{"formula": "BaSO4", "sg": "Pnma", "xc": "SCAN", "isotropic shear modulus [GPa]": 24.8, "isotropic Young's modulus [GPa]": 65.4, "isotropic Poisson's ratio": 0.321, "elastic constant C11 [GPa]": 102, "elastic constant C12 [GPa]": 53.4, "elastic constant C13 [GPa]": 36.5, "lab value": "shear modulus 23.2 GPa (barite, single crystal, 298 K, isotropic average), Young's modulus 57.8 GPa (barite, polycrystal, natural massive barite), Poisson's ratio 0.32 (barite, isotropic polycrystalline average)"}
{"formula": "tetragonal TbVO4", "sg": "I4_1/amd, no. 141", "xc": "optB86b-vdW", "isotropic shear modulus [GPa]": 50.1, "isotropic Young's modulus [GPa]": 134, "isotropic Poisson's ratio": 0.338, "elastic constant C11 [GPa]": 253, "elastic constant C12 [GPa]": 48.9, "elastic constant C13 [GPa]": 85.6, "lab value": "C11 240 GPa, C12 55 GPa"}
{"formula": "monoclinic NaNiO2", "xc": "r²SCAN0", "isotropic shear modulus [GPa]": 91.8, "isotropic Young's modulus [GPa]": 225, "isotropic Poisson's ratio": 0.226, "elastic constant C11 [GPa]": 233, "elastic constant C12 [GPa]": 75.7, "elastic constant C13 [GPa]": 59.6}
{"formula": "orthorhombic PbHfO3", "sg": "Pbam, no. 55", "xc": "HSEsol", "isotropic shear modulus [GPa]": 81.5, "isotropic Young's modulus [GPa]": 205, "isotropic Poisson's ratio": 0.259, "elastic constant C11 [GPa]": 208, "elastic constant C12 [GPa]": 96.1, "elastic constant C13 [GPa]": 66.1}
{"formula": "orthorhombic NaOsO3", "sg": "Pnma, no. 62", "xc": "optB86b-vdW", "isotropic shear modulus [GPa]": 91.8, "isotropic Young's modulus [GPa]": 231, "isotropic Poisson's ratio": 0.259, "elastic constant C11 [GPa]": 283, "elastic constant C12 [GPa]": 72.2, "elastic constant C13 [GPa]": 147}
{"formula": "BIBO (BiB3O6)", "xc": "optB86b-vdW", "isotropic shear modulus [GPa]": 31.7, "isotropic Young's modulus [GPa]": 77.7, "isotropic Poisson's ratio": 0.227, "elastic constant C11 [GPa]": 223, "elastic constant C12 [GPa]": 62.6, "elastic constant C13 [GPa]": 67.1}
{"formula": "monoclinic CsH2PO4", "sg": "P2_1/m, no. 11", "xc": "PBE+D3", "isotropic shear modulus [GPa]": 10.2, "isotropic Young's modulus [GPa]": 26.7, "isotropic Poisson's ratio": 0.310, "elastic constant C11 [GPa]": 85.7, "elastic constant C12 [GPa]": 11.1, "elastic constant C13 [GPa]": 10.3}
{"formula": "Nb4AlC3", "sg": "P63/mmc", "xc": "HSEsol", "isotropic shear modulus [GPa]": 169, "isotropic Young's modulus [GPa]": 413, "isotropic Poisson's ratio": 0.220, "elastic constant C11 [GPa]": 487, "elastic constant C12 [GPa]": 140, "elastic constant C13 [GPa]": 148, "lab value": "shear modulus 127 GPa, Young's modulus 306 GPa, Poisson's ratio 0.2 (413 MAX phase)"}
{"formula": "monoclinic HfB2O5", "sg": "P2_1/c, no. 14", "xc": "r²SCAN0", "isotropic shear modulus [GPa]": 156, "isotropic Young's modulus [GPa]": 389, "isotropic Poisson's ratio": 0.244, "elastic constant C11 [GPa]": 443, "elastic constant C12 [GPa]": 154, "elastic constant C13 [GPa]": 117}
{"formula": "chalcopyrite AgGaSe2", "sg": "I-42d", "xc": "r²SCAN+D3", "isotropic shear modulus [GPa]": 15.8, "isotropic Young's modulus [GPa]": 43.5, "isotropic Poisson's ratio": 0.379, "elastic constant C11 [GPa]": 79.0, "elastic constant C12 [GPa]": 52.4, "elastic constant C13 [GPa]": 52.6, "lab value": "C11 80.1 GPa (inelastic neutron scattering), C12 51.6 GPa (inelastic neutron scattering), C13 52.6 GPa (inelastic neutron scattering)"}
{"formula": "CsCl-type CsI", "sg": "Pm-3m", "xc": "DFT-PBE", "isotropic shear modulus [GPa]": 5.48, "isotropic Young's modulus [GPa]": 13.9, "isotropic Poisson's ratio": 0.266, "elastic constant C11 [GPa]": 21.2, "elastic constant C12 [GPa]": 4.2, "elastic constant C13 [GPa]": 4.2, "lab value": "shear modulus 7.3 GPa (CsCl type), Young's modulus 18 GPa, Poisson's ratio 0.256 (CsCl type, 300 K, Hill average of measured single-crystal constants, ultrasonic pulse), C11 24.5 GPa (CsCl structure, single crystal, 298 K, adiabatic, ultrasonic), C12 6.61 GPa (CsCl type, single crystal, 298 K)"}
{"formula": "Co2SiO4", "sg": "Pnma", "xc": "hybrid DFT (HSE06)", "isotropic shear modulus [GPa]": 64.3, "isotropic Young's modulus [GPa]": 168, "isotropic Poisson's ratio": 0.308, "elastic constant C11 [GPa]": 200, "elastic constant C12 [GPa]": 98.6, "elastic constant C13 [GPa]": 99.2, "lab value": "shear modulus 62 GPa (olivine, single crystal, 298 K, Hill average of single-crystal constants, resonance), Poisson's ratio 0.316 (olivine, single crystal, 298 K, Hill average of single-crystal constants, resonance)"}
{"formula": "rhombohedral Na3Li(SO4)2·6H2O", "sg": "R3c, no. 161", "xc": "r²SCAN+D3", "isotropic shear modulus [GPa]": 16.7, "isotropic Young's modulus [GPa]": 43.5, "isotropic Poisson's ratio": 0.300, "elastic constant C11 [GPa]": 60.3, "elastic constant C12 [GPa]": 25.1, "elastic constant C13 [GPa]": 23.5}
{"formula": "half-Heusler GdPdBi", "xc": "optB88-vdW", "isotropic shear modulus [GPa]": 34.2, "isotropic Young's modulus [GPa]": 89.5, "isotropic Poisson's ratio": 0.307, "elastic constant C11 [GPa]": 123, "elastic constant C12 [GPa]": 54.5, "elastic constant C13 [GPa]": 54.5, "lab value": "Young's modulus 102 GPa (half-Heusler, polycrystal, PEM)"}
{"formula": "strontianite (SrCO3)", "sg": "Pnma", "xc": "HSE06+D3", "isotropic shear modulus [GPa]": 33.6, "isotropic Young's modulus [GPa]": 86.2, "isotropic Poisson's ratio": 0.283, "elastic constant C11 [GPa]": 78.4, "elastic constant C12 [GPa]": 34.2, "elastic constant C13 [GPa]": 45.3, "lab value": "shear modulus 32 GPa (strontianite (aragonite type), single crystal, 298 K, aggregate from single-crystal stiffnesses, Brillouin spectroscopy)"}
{"formula": "YAG (Y3Al5O12)", "sg": "Ia-3d, no. 230", "xc": "HSE06+D3", "isotropic shear modulus [GPa]": 117, "isotropic Young's modulus [GPa]": 294, "isotropic Poisson's ratio": 0.250, "elastic constant C11 [GPa]": 351, "elastic constant C12 [GPa]": 118, "elastic constant C13 [GPa]": 118, "lab value": "shear modulus 115.7 GPa (ceramic), Young's modulus 280 GPa (garnet, cubic), Poisson's ratio 0.25 (garnet, single crystal, average from measured elastic constants, Brillouin scattering), C11 333 GPa (cubic), C12 111 GPa (single crystal, 300 K)"}
{"formula": "gray As", "sg": "R-3m, no. 166", "xc": "revPBE+D3", "isotropic shear modulus [GPa]": 51.0, "isotropic Young's modulus [GPa]": 121, "isotropic Poisson's ratio": 0.184, "elastic constant C11 [GPa]": 166, "elastic constant C12 [GPa]": 39.9, "elastic constant C13 [GPa]": 32.3, "lab value": "Young's modulus 39 GPa, C11 130 GPa (trigonal, single crystal, 298 K), C12 19.7 GPa (α-As), C13 64.3 GPa (single crystal, ultrasonic pulse echo)"}
{"formula": "B27 FeB", "xc": "DFT (LDA)", "isotropic shear modulus [GPa]": 139, "isotropic Young's modulus [GPa]": 366, "isotropic Poisson's ratio": 0.321, "elastic constant C11 [GPa]": 414, "elastic constant C12 [GPa]": 327, "elastic constant C13 [GPa]": 224, "lab value": "Young's modulus 343 GPa (298 K), Poisson's ratio 0.15"}
{"formula": "tetragonal NaBH4", "sg": "P4_2/nmc, no. 137", "xc": "vdW-DF3-opt2", "isotropic shear modulus [GPa]": 12.1, "isotropic Young's modulus [GPa]": 30.9, "isotropic Poisson's ratio": 0.271}
{"formula": "benitoite (BaTiSi3O9)", "xc": "BLYP", "isotropic shear modulus [GPa]": 55.9, "isotropic Young's modulus [GPa]": 142, "isotropic Poisson's ratio": 0.271, "elastic constant C11 [GPa]": 172, "elastic constant C12 [GPa]": 57.8, "elastic constant C13 [GPa]": 69.3}
{"formula": "BaMnF4", "sg": "Cmc21", "xc": "LAK", "isotropic shear modulus [GPa]": 23.7, "isotropic Young's modulus [GPa]": 62.9, "isotropic Poisson's ratio": 0.330, "elastic constant C11 [GPa]": 147, "elastic constant C12 [GPa]": 43.4, "elastic constant C13 [GPa]": 64.4}
{"formula": "B1 YbTe", "xc": "AM05", "isotropic shear modulus [GPa]": 30.3, "isotropic Young's modulus [GPa]": 73.6, "isotropic Poisson's ratio": 0.212, "elastic constant C11 [GPa]": 116, "elastic constant C12 [GPa]": 5.8, "elastic constant C13 [GPa]": 5.8}
{"formula": "jadarite (NaLiHSiB3O8)", "xc": "vdW-DF3-opt2", "isotropic shear modulus [GPa]": 36.8, "isotropic Young's modulus [GPa]": 91.3, "isotropic Poisson's ratio": 0.242, "elastic constant C11 [GPa]": 124, "elastic constant C12 [GPa]": 31.0, "elastic constant C13 [GPa]": 14.6}
{"formula": "mullite-type PbAlO(BO3)", "xc": "DFT (LDA)", "isotropic shear modulus [GPa]": 51.5, "isotropic Young's modulus [GPa]": 130, "isotropic Poisson's ratio": 0.258, "elastic constant C11 [GPa]": 89.7, "elastic constant C12 [GPa]": 37.8, "elastic constant C13 [GPa]": 95.6}